Crystal, Symmetry, Method, Calculated band gap [eV], experiment
ScFe4B8, Immm, r2SCAN, 0.00, -
Pd2PtS6, P21/c, HSE06, 1.75, -
KCo4S4, I4/mmm, r2SCAN, 0.00, -
LiTiIrO4, Imma, HSE06, 1.97, -
RbAgHgTe2, I-4m2, r2SCAN+rVV10, 0.50, -
Li3CuS2, P-4m2, HSE06, 3.33, -
alpha-V2O5, Pmmn, HSE06, 3.26, "optical gap = 2.35 eV (layered bulk V2O5, optical measurement from earlier literature)"
YIrSb, Pnma, r2SCAN, 0.00, -
CaV4O5, I4/m, r2SCAN, 1.47, -
RbLaHf2O6, P4/mmm, r2SCAN+rVV10, 3.95, -
Y3Mg2N4Cl, P3m1, HSE06, 1.99, -
MoO3-II, P21/m, HSE06, 3.30, "MoO3 (orthorhombic layered, Pnma): band gap = 3.0 eV"